r²SCAN run on HfS₂ [Fd-3m, no. 227] (remark: doubtful) finished: volume per atom = 23 A^3/atom
PET-OMat-S (machine-learned potential) run on CrIr₅PdRh [P4/mmm, no. 123] finished: volume per atom = 14 A^3/atom
HISS run on P₃SbSi₂Zn₂ [C2, no. 5] finished: volume per atom = 21 A^3/atom
GGA-PBEsol run on AgAs₃SiSn [P1, no. 1] finished: volume per atom = 25 A^3/atom
HSE run on CuGa2PSeS [C2221] finished: volume per atom = 20 A^3/atom
optPBE-vdW run on Br₄Cl₂IrLi₂ [P-1, no. 2] finished: volume per atom = 24 A^3/atom
GGA-PBEsol run on HgO₂Sr [R-3m, no. 166] finished: volume per atom = 20 A^3/atom; vs experiment: HgO2Sr (P3221): volume 20.14 Å³/atom (diffraction)
HSE run on Cd2ZnSe3 [Cmc21] finished: volume per atom = 27 A^3/atom
PET-MAD-S 1.6 (machine-learned potential) run on Pt₅SSe₃ [P1, no. 1] finished: volume per atom = 18 A^3/atom
HSE run on O₄Pb₃ [Pbam, no. 55] finished: volume per atom = 17 A^3/atom; vs experiment: O4Pb3 (P42/mbc): volume 18.20 Å³/atom (293 K, diffraction)
SevenNet-l3i5 (machine-learned potential) run on CaZnSn [Cmc21] finished: volume per atom = 24 A^3/atom; vs experiment: CaZnSn (P63mc): volume 23.86 Å³/atom (diffraction)
PET-OMAD-S (machine-learned potential) run on Ta2WMo [P4mm] finished: volume per atom = 17 A^3/atom